[HSE] TaMoSi (space group Fmmm): density of states within about 0.2 eV of the Fermi level = 0.602 states/eV per atom
[r²SCAN] InMg5 (space group P4/mmm, No. 123): volume = 22.8 Å³ per atom
[r²SCAN] full-Heusler Co2FeGa, +0.75% [111] uniaxial strain: volume = 11.4 Å³ per atom [experimental value: unstrained Co2FeGa (Fm-3m): volume = 11.80 Å³/atom (diffraction)]
[optB88-vdW] Ba2Sb (space group I4/mmm, No. 139): calculated band gap = 0.00 eV
[HSE] AgRuScY (space group P4mm, No. 99): volume = 20.2 Å³ per atom
[r²SCAN+D3(BJ)] Cl6Nb2Zn (space group C2/m, No. 12): density of states within about 0.2 eV of the Fermi level = 0.290 states/eV per atom
[PET-OMat-S (machine-learned potential)] ordered Mg0.5Hg0.5GeTe2 (space group P2/m, No. 10), keeping the MgSn2HgTe4 lattice: lowest optical phonon at the zone centre (negative if imaginary) = -66.58 cm⁻¹
[r²SCAN] AlIn5P6 (space group P-4m2, No. 115): calculated band gap = 1.36 eV
[HSE03] Cl4KNa2Tl (space group P2/m, No. 10): calculated band gap = 4.45 eV
[r²SCAN+D3(BJ)-ATM] O6Sc3Y (space group R-3, No. 148): mean electronic relative permittivity = 4.040, long-wavelength refractive index (mean over directions) = 2.010, birefringence (extraordinary less ordinary index) = -0.123
[SevenNet-l3i5+D3(BJ) (machine-learned potential)] ordered Sr0.8Ca0.2S (space group I4/mmm, No. 139): volume = 26.0 Å³ per atom
[DFT-LDA] monoclinic tungsten diphosphide: density of states within about 0.2 eV of the Fermi level = 0.293 states/eV per atom